| Formula | Symmetry | Case | Functional | Remark | Result | observed |
|---|---|---|---|---|---|---|
| As2LaLiV | Pmmm, no. 47 | - | PET-OMat-S (machine-learned potential) | without LO-TO splitting | highest zone-center phonon 441 cm⁻¹ | - |
| Ba4Mg3CoF16 | Cm | - | PBE+U | - | magnetic moment 0.12 μB per atom | - |
| O24VZr11 | Pmm2, no. 25 | - | DFT-r2SCAN | - | largest spin moment on one atom 0.770 μB | - |
| smithsonite (zinc(II) carbonate) | R-3c, no. 167 | +1.6% biaxial strain in (0001), no Poisson relaxation | DFT-r2SCAN | - | lowest optical phonon at the zone centre (negative if imaginary) 145.3 cm⁻¹; mean electronic relative permittivity 3.232; long-wavelength refractive index (mean over directions) 1.798; birefringence (extraordinary less ordinary index) -0.235 | unstrained ZnCO3 (R-3c): refractive index = 1.7; unstrained ZnCO3 (smithsonite, R-3c): size of the birefringence = 0.23 (at 589 nm) |
| In3GaP4 | R3m | -2.4% biaxial strain in the (0001) plane, other dimensions held | LAK | - | hole mass (harmonic mean over directions) 0.267 m_e | - |
| MnS (manganous sulfide) | P63/mmc, no. 194 | pressure: 9 GPa | PET-OMat-S (machine-learned potential) | - | volume 12.6 Å³ per atom | MnS (F-43m) at ambient pressure: volume = 21.95 Å³/atom (diffraction) |
| O8Sn3V | P2, no. 3 | - | DFT-PBEsol | - | density of states within about 0.4 eV of the Fermi level 0.239 states/eV per atom; spin polarisation near the Fermi level 98.11 %; largest spin moment on one atom 0.943 μB | - |
| CsCl-type LiAg | Pm-3m | - | DFT-r2SCAN | - | Poisson's ratio (Hill average) 0.374 | - |
| FeNaRb2Si2 | Ibam, no. 72 | - | DFT-PBE | - | lattice constant a 6.399 Å; lattice constant b 23.28 Å; lattice constant c 5.677 Å | - |
| SnGe2Se3 | C2/m | +1.5% biaxial strain in the (010) plane | MACE-MPA-0 (machine-learned potential) | - | volume 24.6 Å³ per atom | - |
| Fe2Ni | I4/mmm, no. 139 | pressure: 1.5 GPa | DFT-PBE | - | lattice constant a 2.488 Å; lattice constant c 11.08 Å; density 8.248 g/cm³; mean distance to the nearest neighbour 2.488 Å; shortest distance from Ni to its first shell of neighbours 2.488 Å; longest distance from Ni to its first shell of neighbours 2.519 Å | - |
| Ag3Li4NaS4 | P-43m, no. 215 | - | DFT-PBE | - | electron effective mass 0.20 electron masses | - |